| Compound | Symmetry | Case | Theory | Remark | Result | observed |
|---|---|---|---|---|---|---|
| monoclinic In2GaAlAsN3 | Pm | - | MACE-MPA-0 (machine-learned potential) | - | E_form -0.29 eV/atom | - |
| monoclinic CaH4CdO4 | P2/m | two-dimensional (2D) nanosheet, 1L nanosheet | PBE+D3(BJ) | - | E_form -1.45 eV/atom | - |
| ScAu2 | - | slab model of the (001) surface, ~13 Å thick, outermost Au replaced by Ag | PBEsol+SOC | - | work function 4.41 eV | - |
| rhombohedral LaScBiAlO6 | R3 | - | MACE-MPA-0 (machine-learned potential) | - | incompressibility 135 GPa | - |
| 1T-PtSSe | - | two-dimensional (2D) nanosheet, 3L | DFT-PBEsol | doubtful | N(E) within ~0.2 eV of EF 0.162 states/eV per atom | - |
| PdNiSi2 | - | slab model of the (010) surface, around 11 Å in thickness, indices relative to the ordered structure's axes, outermost Si exchanged for Sn | DFT-PBEsol | - | N(E) within ~0.2 eV of EF 0.388 states/eV per atom | - |
| antiferrodistortive SrTiO3 | - | - | rigid-ion Morse (force field) | doubtful | V/N 12.1 Å^3/atom | volume = 11.84 Å³/atom (diffraction) |
| Zn2GeSnN4 | Pc | - | DFT-PBE | - | highest Γ-point phonon frequency of the simulation cell 686.3 1/cm; direction-averaged hole mass mh (harmonic mean) 0.274 mₑ | - |
| alpha-Co | P63/mmc | biaxially strained by -3% in the (0001) plane | DFT-PBE | - | N(E) within ~0.4 eV of EF 0.958 states/eV per atom; spin polarization near EF -61.10 %; max. atomic spin moment ms 1.668 Bohr magnetons | unstrained Co (P63/mmc): ordered moment = 1.71 μB (powder, for Co) |
| Cd3SSeTe | Imm2 | (010) surface, 11.1 Å film | HSE06@PBE | - | theoretical smallest valence-to-conduction band gap at the same k-point 1.713 eV | - |
| beta-Sn3N4 (0001) | - | film 3.5 angstroms in thickness | DFT (r2SCAN) | - | E_vac − E_VBM 6.28 eV | Sn3N4 (Fd-3m): ionisation energy = 5.9 eV (film) |
| monoclinic Cu3In2AlO6 (100) | C2/m | film 15.2 angstroms in thickness | RPBE | - | E_vac − E_VBM 4.72 eV | - |
| tetragonal Sr2Co2O5 | P4/mmm | - | LAK | - | max. atomic spin moment ms 2.901 Bohr magnetons | SrCoO2.5 (Ima2): ordered moment = 3.12 μB (for Co, give or take 0.13, the larger of two, on the octahedral site, at 10 K, by neutron diffraction, on a powder) |
| trigonal Al4TeSe2S | P3m1 | v(S)^× defect, 32-atom host supercell | PBE+D3(BJ) | - | theoretical largest energy gap near the Fermi level 0.336 eV; theoretical occupied-unoccupied gap 0.336 eV | - |
| rock-salt InN (001) | - | film 16.3 angstroms in thickness | DFT-PBE | doubtful | work function 4.21 eV | - |
| TaB | - | slab model of the (001) surface, ~8 Å thick, outermost Ta replaced by Mo | DFT-PBEsol | - | work function 4.14 eV | - |
| PtPdSe4 | P21/c | (001) surface, 5.9 Å film | HSE06@PBE | - | E_vac − E_VBM 5.78 eV | - |
| 9R-ZnS | R3m | v(Zn)^× defect (site 1 of 3), 24-atom host supercell | DFT (r2SCAN) | doubtful: the moment doesn't fit the electron count, so bands are partly filled on this k-mesh | total spin magnetic moment of the cell 1.575 Bohr magnetons; max. atomic spin moment ms 0.237 Bohr magnetons | - |
| trigonal CdMn3Se4 | P3m1 | Bi(Se) defect (site 4 of 4), biaxial ε∥ = +2.4% on (0001), 25% Bi | DFT-PBE | - | theoretical occupied-unoccupied gap 0.000 eV | - |
| ScZr | P3m1 | neutral Zr vacancy (site 5 of 5), 40-atom cell | DFT-PBE | - | mean outward relaxation of the nearest neighbours around the defect -0.044 Å; largest displacement magnitude among host-lattice atoms 0.154 Å | - |
| rhombohedral Al2CTe | R3m | O(i)^× defect, 64-atom host supercell | DFT (r2SCAN) | - | theoretical largest energy gap near the Fermi level 0.335 eV; theoretical occupied-unoccupied gap 0.174 eV | - |
| monoclinic Cu2InGaO4 | C2/m | v(In)^× defect, 32-site supercell, all Δμ = 0 relative to the elemental phases | DFT-PBEsol | - | formation energy 4.83 eV | - |
| orthorhombic InCl (100) | Cmcm | film 8.6 angstroms in thickness | DFT (r2SCAN) | - | electron affinity χ 3.29 eV | - |
| rhombohedral ordered Ga1.5Al0.5O3 | R3 | Zn(Ga) defect (site 1 of 3), 1 of 12 replaced | DFT-PBEsol | - | total spin magnetic moment of the cell 1 Bohr magnetons; max. atomic spin moment ms 0.120 Bohr magnetons | - |